First-principles data

compound, symmetry, system, expt., method, remark, result
Al₃P₂As, I4̄m2, +1% biaxial strain in the (001) plane, -, PET-OMat-S (machine-learned potential), without LO-TO splitting, top zone-centre optical mode 425 cm-1
NaBaAgSnTe₂S₂, C2, -, -, PBEsol, -, direction-averaged hole mass m_h (harmonic mean) 0.806 m0; maximum zone-centre vibrational frequency of the computational cell 334.0 cm-1
ZrSiC₂, P3m1, -, -, LDA, -, frequency of the lowest Γ-point optical mode (negative values denote imaginary frequencies) 171.3 cm-1
ordered GeS₀.₂Te₀.₈, R3m, -, -, HSE06, doubtful: two programs disagree under PBEsol, V/N 36.7 Å^3/atom
Cd₃SeTe₂, Imm2, -, -, LDA, doubtful: it includes the strain energy of another functional's geometry, formation energy per atom -0.39 eV/atom
Pd5Zn, P-62m, -, -, PET-MAD-S 1.6 (machine-learned potential), -, formation energy per atom -0.23 eV/atom
MgGa₂, P6/mmm, -, -, BLYP, -, electronic density of states near the Fermi level (within about 0.2 eV) 0.383 states/eV per atom
ordered In₀.₇₅Ga₀.₂₅As₀.₂₅P₀.₇₅, R3m, -, -, PBEsol, without LO-TO splitting, top zone-centre optical mode 349 cm-1
WMo₂STe₃Se₂, Cm, +1.5% biaxial strain in the (001) plane, -, HSE06, -, "theoretical direct gap E_g,dir 1.535 eV"
Cs₃SO₄Cl, P4̄3m, -, -, PBEsol, -, electron band mass 0.47 m0
Ca₃CoC₄, C2/m, -, -, r²SCAN, -, V/N 15.3 Å^3/atom
Hf₃BN, R3m, -, -, LDA, -, electronic density of states near the Fermi level (within about 0.2 eV) 0.589 states/eV per atom
KNbO3, P4mm, -1% uniaxial strain along [001], "unstrained KNbO3 (orthorhombic perovskite, Amm2): highest zone-centre phonon 601 cm⁻¹ (ceramic, Raman)", HSE06, without LO-TO splitting, top zone-centre optical mode 641 cm-1
strontium monoaluminate, C2, "+1.5% biaxial strain in the (010) plane, other dimensions held", "unstrained SrAl2O4 (P21): refractive index 1.663 (at 589 nm, greatest principal value)", r2SCAN+D4, -, mean high-frequency relative permittivity 2.732; mean long-wavelength refractive index 1.653
ZnBr2, P-3m1, -, ZnBr2 (I41/acd): formation enthalpy -328 kJ/mol (298 K), PET-MAD-S 1.6+D3(BJ) (machine-learned potential), -, formation energy per atom -1.16 eV/atom
beryllium telluride, P3̄m1, -, "BeTe (zinc blende, F-43m): band gap 2.8 eV (300 K, indirect, optical reflection)", DD-RSH-CAM, -, theoretical VBM–CBM gap 2.81 eV